DFT results

Na2CaFe2O5 (sodium calcium iron oxide) [C2] | r2SCAN+U | magnetic moment per atom: 0.00 Bohr magnetons per atom
YFeGe2 [Cmcm] | r²SCAN | mass density: 6.59 g/cm^3 | E_compound − E_competing phases: 75 meV/atom | cohesive energy (E_coh): 4.62 eV per atom | density of states at the Fermi level: 0.37 per eV per atom
CaFe2O4 (calcium iron oxide) [R3m] | r²SCAN | ΔHf: -2.03 eV per atom [experimental value: CaFe2O4 (Pnma): formation enthalpy -1479.5 kJ/mol (298 K)]
LiFe2F6 (lithium iron fluoride) [C2] | r²SCAN | volume: 11.1 A^3/atom [experimental value: LiFe2F6 (P42nm): volume 11.34 Å³/atom (diffraction)]
ScZr2Si3 (scandium zirconium silicide) [Cmcm] | GGA-PBE | ΔHf: -0.90 eV per atom
AgCl3 [C2] | GGA-PBE | volume: 31.2 A^3/atom
chalcopyrite LiGaTe2 [I-42d], start: r²SCAN | G0W0@r2SCAN | minimum direct band gap Eg (G0W0 on r2SCAN): 3.04 eV | G₀W₀/r²SCAN gap difference Eg(direct) − Eg(fundamental): 0.09 eV [experimental value: band gap 2.31 eV (chalcopyrite)]
VMo3O6 (vanadium molybdenum oxide) [Pc] | r²SCAN | volume: 10.6 A^3/atom
K2TeBr4 [P4/mmm] | r²SCAN | mass density: 3.36 g/cm^3 | E_compound − E_competing phases: 49 meV/atom | cohesive energy (E_coh): 2.59 eV per atom
ScTiSb (scandium titanium antimonide) [I4/mmm] | GGA-PBE | magnetic moment per atom: 0.00 Bohr magnetons per atom
Mg2OF2 [P-3m1] | HSE | calculated bandgap: 7.07 eV
ZnInSnN3 (zinc indium tin nitride) [Cc] | r²SCAN | magnetic moment per atom: 0.00 Bohr magnetons per atom
Co3VO6 (cobalt vanadium oxide) [R3] | r2SCAN+U | site magnetic moment (max.): 2.54 Bohr magnetons | spontaneous magnetization: 0.00 T | energy by which FM order is favored over the best competing order: -10 meV per magnetic atom
Li3V2O5 (lithium vanadium oxide) [P1] | r2SCAN+U | ΔHf: -2.46 eV per atom
intermetallic VOs2 [Pnma] | r²SCAN | magnetic moment per atom: 0.00 Bohr magnetons per atom
WTe2 [C2/m] | r2SCAN+rVV10 | mass density: 9.21 g/cm^3 | E_compound − E_competing phases: -70 meV/atom | cohesive energy (E_coh): 4.58 eV per atom | density of states at the Fermi level: 0.15 per eV per atom [experimental value: WTe2 (Pmn21): density 9.43 g/cm³]